Computed values

KTaO$_{2}$S in P4/mmm, pressurized to 5 GPa by GLLB-SC => calculated VBM–CBM gap 2.01 eV
hP12-WB$_{2}$ in P6$_{3}$/mmc, +1% equibiaxial strain in (10$\bar{1}$0), other strain components zero by GGA-PBE => calculated VBM–CBM gap 0.00 eV [measured: unstrained WB2 (P63/mmc): band gap 0 eV (metallic, no gap)]
Sb$_{2}$Se$_{2}$Te in R$\bar{3}$m, -1.5% [1$\bar{1}$00] uniaxial strain by GW (G₀W₀@PBE) => calculated VBM–CBM gap 0.30 eV
ordered Ga$_{0.5}$Al$_{0.5}$Se$_{0.75}$S$_{0.25}$ in P3m1, pressurized to 1.5 GPa by HSE06@PBE => calculated VBM–CBM gap 1.54 eV
ordered Ga$_{0.5}$Al$_{0.5}$N in R3m by HSE06@PBE => calculated VBM–CBM gap 3.80 eV
cubic RuTe$_{2}$ by MS2 => calculated VBM–CBM gap 0.19 eV [measured: band gap 0.39 eV (single crystal, optical absorption)]
BiBr$_{3}$ (bismuth bromide) in P6$_{3}$22 by HSE06@PBE => calculated VBM–CBM gap 2.56 eV
δ-WN in P-6m2, +1.5% uniaxial strain along [11-20] by GGA-PBEsol => calculated VBM–CBM gap 0.00 eV
Sc8AlInN10 in P-1 by HSE => calculated VBM–CBM gap 1.56 eV
PtO$_{2}$ (platinum oxide), nanosheet, biaxial strain ε$_{∥}$ = -0.8% by GGA-PBEsol => calculated VBM–CBM gap 1.77 eV
GaAl4As5 in R3m, +0.5% biaxial strain in the (11-20) plane by GGA-PBEsol => calculated VBM–CBM gap 1.16 eV
AlBN2 in Cm by DFT-LDA => calculated VBM–CBM gap 1.65 eV